formula; space group; case; observed; theory; remark; result
CdSe; Fm-3m; -1.2% biaxial strain in the (110) plane; unstrained CdSe (P63mc): volume 28.05 Å³/atom (diffraction); HSE06; -; V/N 22.7 A^3/atom
Sn4Ge7Si; P3m1; -3% (0001) biaxial strain, out-of-plane dimension fixed; -; WC; doubtful; density of states N(E) averaged over approximately E_F ± 0.4 eV 0.171 states/eV per atom